formula & space group & system & theory & remark & calculated band gap [eV] & measured \\
\hline
KLaTi2O6 & No. 44 & - & PBEsol & - & 2.01 & - \\
Ta2Ni3Rh & No. 166 & - & HSE06 & - & 0.00 & - \\
Ti2IrAg & No. 123 & - & HISS+SOC & - & 0.00 & - \\
SrSn4S5 & Immm & - & HSE06 & - & 0.52 & - \\
MgBiSe2Br & No. 12 & - & HSE06 & - & 2.49 & - \\
VAu3 & R-3m & - & PBEsol+DMFT & - & 0.00 & - \\
La2Rh2Ag & No. 10 & biaxial ε_∥ = +2.4%, (001) plane & PBEsol & doubtful: it relaxed to a cell whose proportions differ from the given one's by over 8% & 0.00 & - \\
RbK4AuSb2 & No. 166 & - & HSE06 & - & 1.41 & - \\
MgCdCu & P4/nmm & - & HISS+SOC & - & 0.00 & - \\
Ta2Se & No. 129 & - & HSE12+SOC & - & 0.00 & band gap 0 eV (a metal, no gap) \\
tetradymite-type Sb2SeTe2 & R-3m & +6.75% shear strain between [1-100] and [0001] & rVV10 & - & 0.00 & unstrained Sb2SeTe2 (R-3m): band gap 0.34 eV (296 K, optical transmission) \\
MgGeSb2O8 & No. 12 & - & HSE06 & - & 2.52 & - \\
Mg2H2O3 & No. 164 & - & DD-r²SCANH & - & 8.10 & - \\
Sn2PbGeSe8 & No. 10 & - & r²SCAN+rVV10 & - & 0.00 & - \\
chalcopyrite silver gallium ditelluride & - & uniaxially strained by -0.75% along [110] & DD-RSH-CAM & - & 1.36 & unstrained AgGaTe2 (I-42d): band gap 1.32 eV \\
MgY3N & No. 221 & biaxial ε_∥ = +3%, (001) plane & HSE06 & - & 0.00 & - \\